Simulation summary

1. ordered Cs1.5Rb0.5Li2SiO4 (P1): PBEsol+D3 (remark: doubtful: it includes the strain energy of another functional's geometry) mixing energy relative to Rb2Li2SiO4 and Cs2Li2SiO4 in the P-1 structure -4.074 meV atom⁻¹
2. Ba2Ag2CoO2Se2 (I4/mmm), (100) surface, 8.1 Å film: DFT-PBEsol surface energy 0.75 J/m²
3. lanthanum disulphide (Pnma): DFT-HSE06 lattice parameter along the a axis 8.154 Å, unit-cell edge length b 16.35 Å, lattice parameter c 4.152 Å, mass density 4.873 g/cm^3, average nearest-neighbour interatomic distance 2.631 Å, minimum distance between any two atoms 2.087 Å [experiment: a = 8.131, b = 16.34, c = 4.142 Å (diffraction, on the paper's own axes); LaS2 (tetragonal): density 4.9 g/cm³]
4. CaPtGe (P21/c): PET-OMAD-S (machine-learned potential) B0 66 GPa
5. titanium tin sulfide TiSnS4 (Imma), (110) facet, 10.0 Å thick film: DFT-r2SCAN ionization energy 6.50 eV
6. NbCa5N4F2 (Amm2), neutral calcium vacancy (4-fold site), 36-atom simulation cell: DFT-HSE06 electronic DOS in a window of about ±0.4 eV centered on the Fermi energy 0.074 states/eV per atom
7. Y2IrIn intermetallic (P4/mmm), (110) facet, 12.1 Å thick film: DFT-PBEsol surface energy 1.13 J/m²
8. epsilon-Ti2N (P42/mnm), neutral N vacancy, 24-atom cell, Ti-rich: DFT (LDA) (remark: doubtful: it includes the strain energy of another functional's geometry) ΔEf 0.42 eV
9. ScAgZnAl intermetallic (F-43m), (110) facet, 4.5 Å thick film: optPBE-vdW (remark: doubtful: it includes the strain energy of another functional's geometry) surface energy 1.16 J/m²
10. Sc2RuCo intermetallic (Fm-3m), (110) facet, 8.8 Å thick film: DFT-r2SCAN surface energy 2.14 J/m²
11. La3RhAu intermetallic, (110) surface slab, approximately 12 Å thick, indexed in the ordered unit cell, with Lu on the outermost La sites: HSE12 calculated bandgap 0.00 eV
12. Cd3HgSe2Te2 (Pm): DFT-r2SCAN lattice parameter along the a axis 7.780 Å, unit-cell edge length b 4.502 Å, lattice parameter c 7.788 Å
13. nickel germanide Ni3Ge (Pmmn), (001) facet, 8.6 Å thick film: DFT (LDA) (remark: doubtful: it includes the strain energy of another functional's geometry) surface energy 1.97 J/m²
14. Ruddlesden-Popper distrontium titanate(001) slab, 12.5 Å thick film: DFT-PBEsol electron affinity 2.09 eV
15. La5Tl3 intermetallic (C2/c), neutral native thallium interstitial, 32-atom simulation cell: TM electronic DOS in a window of about ±0.4 eV centered on the Fermi energy 1.024 states/eV per atom
16. Rh5Pd (P4/mmm), (110) surface, 5.7 Å film: vdW-DF work function Φ 4.82 eV